{"compound": "SrBi2Nb2O9", "space_group": "Cmc21", "system": "on the r2SCAN structure", "method": "LC-ωPBE", "calculated band gap [eV]": 8.7, "experiment": "band gap = 3.43 eV (powder, UV-visible absorption edge)"}
{"compound": "portlandite hydrated lime", "method": "DFT-HSE06", "calculated band gap [eV]": 5.9}
{"compound": "xenotime YPO4", "space_group": "I41/amd", "method": "PBE0", "calculated band gap [eV]": 8.6, "experiment": "optical gap = 8.55 eV (powder, 7 K, exciton peak in VUV luminescence excitation spectrum)"}
{"compound": "wurtz-kesterite Li2Se4SnZn", "method": "revPBE+D3", "calculated band gap [eV]": 1.7, "experiment": "band gap = 2.0 eV (monoclinic)"}